trigonal Ta$_{3}$CrW$_{2}$C$_{3}$ [No. 156]; DFT-r2SCAN; enthalpy of formation -0.35 eV atom⁻¹
trigonal B$_{4}$P$_{3}$As [No. 156]; GFN1-xTB (tight binding); average electron effective mass 0.54 m0
ScCr2AlO6 [R3], +1.6% uniaxial strain along [0001], other dimensions held; HSE06+BSE; binding energy E$_{b}$ of the lowest-energy direct exciton 2.251 eV
cubic MnHg$_{3}$Se$_{4}$ [No. 215], (111)-layered antiferromagnetic order; WC; computed energy band gap 0.00 eV
orthorhombic Sr$_{3}$Au$_{6}$Zn$_{3}$AlGa$_{2}$ [No. 22], ε$_{biax}$ = -1.5% in the (010) plane; DFT-r2SCAN; computed energy band gap 0.00 eV
SnMg2F6 [P-62m]; PBE0@PBE; computed energy band gap 5.89 eV
SrPdSb2O6 [R3]; DFT-PBEsol (remark: doubtful: two programs disagree under PBEsol; without LO-TO splitting); ω$_{max}$(Γ) 631 1/cm
tetragonal Ca$_{2}$TcO$_{4}$ [No. 139]; DFT-r2SCAN; reflectance (589 nm) 10.08 %; n at 589 nm 0.546; k at 589 nm 0.198; n at 193 nm 2.088; k at 193 nm 0.955
triclinic Pb$_{4}$H$_{6}$Cl$_{10}$Si$_{4}$ [No. 2], -3.6% [100] uniaxial strain, lateral dimensions fixed; r2SCAN+D3(BJ); energy difference ΔE with respect to the unstrained lattice 2.125 meV per atom; σ$_{uniaxial}$ (tensile > 0) -0.779 GPa
Ge4NdRh6 [P-6m2, No. 187], at 16 GPa; DFT-r2SCAN; cell parameter a 7.001 Å; c 3.772 Å; density ρ 10.91 g/cm3; mean nearest-neighbor separation 2.477 Å; shortest Ge nearest-neighbour distance 2.418 Å; first-shell Ge bond distance (max.) 2.490 Å [expt.: Ge4NdRh6 (P-6m2) at ambient pressure: a = 7.144 Å (single crystal, single-crystal X-ray diffraction)]
C5H5N3O [P-1]; revPBE0; computed E$_{g}$^dir 4.690 eV
orthorhombic LaSc$_{3}$O$_{6}$ [No. 44], ε$_{biax}$ = -1% in the (010) plane; DFT-PBEsol; average electron effective mass 1.63 m0